Calculated properties

## Sc2ZnSnN4 (Pm), neutral N vacancy (next to 3 Sc and 1 Sn), 32-atom cell
DFT-r2SCAN results
total spin moment ms of the cell: 1 Bohr magnetons
maximum local spin moment: 0.069 Bohr magnetons

## HgS3TeZn3 (P3m1, trigonal), Se substitutional on S (Se_S) (next to 3 Hg and 1 Zn), 1-in-12 replacement
r2SCAN+D3(BJ) results
ΔE_sub: 0.29 eV

## Ca3Bi2Sb (P63/mcm), (10-10) surface, 14.3 Å film
HSE12 results
calculated E_gap: 0.00 eV

## AsSc3Se2(010) surface (C2/m, monoclinic), t_film = 5.7 Å
DFT-r2SCAN results
electronic density of states near the Fermi level (within about 0.2 eV): 0.394 states/eV per atom

## rock salt scandium nitride, Re substitutional on Sc (Re_Sc), 6.25% Re substitution
DFT-HSE06 results
electronic density of states near the Fermi level (within about 0.4 eV): 0.064 states/eV per atom
spin polarization around the Fermi energy: -92.95 %
total spin moment ms of the cell: 2 Bohr magnetons
maximum local spin moment: 1.306 Bohr magnetons

## Mo3Nb2Ti(110) surface (P4/mmm, tetragonal), t_film = 4.5 Å
HSE03 results
calculated E_gap: 0.00 eV

## Te3V2, Bi substitutional on Te (Bi_Te) (site 1 of 3) in a sheet, 8.33% Bi substitution
DFT-r2SCAN results
electronic density of states near the Fermi level (within about 0.4 eV): 0.499 states/eV per atom

## CuS2Sr (Cmcm, orthorhombic)
PBEsol+DMFT results
long-time d-shell moment in the paramagnet (maximum over sites): 0.000 Bohr magnetons
maximum instantaneous local moment of a d shell: 0.480 Bohr magnetons
quasiparticle mass renormalization: 1.011

## MoSSe3W (P21/m, monoclinic)
rVV10 results
mh* (harmonic average over directions): 0.931 m0
Hill-averaged shear modulus GH: 32.78 GPa
isotropic Young's modulus in the Voigt–Reuss–Hill (VRH) scheme: 81.13 GPa
polycrystalline Poisson's ratio ν (Hill average): 0.237

## orthorhombic magnesium silicon nitride (Pna21, orthorhombic), Ge substitutional on N (Ge_N) (site 2 of 2), 1-in-16 replacement
optB88-vdW results
calculated maximum gap around the Fermi energy: 1.982 eV
calculated ε(lowest unoccupied) − ε(highest occupied): 0.384 eV
measured: undoped MgSiN2 (wurtzite-type superstructure, orthorhombic, Pna21): band gap = 5.6 eV (powder, X-ray absorption and emission spectroscopy)

## Hf3S4Se4Ti (Cm, monoclinic), freestanding sheet, 2-layer-thick film
r2SCAN+D3(BJ) results
energy of cleavage: 0.39 J/m²

## AlInTe3(010) surface (P21/c, monoclinic), t_film = 12.2 Å
PBEsol+D3(BJ) results
calculated E_gap: 0.91 eV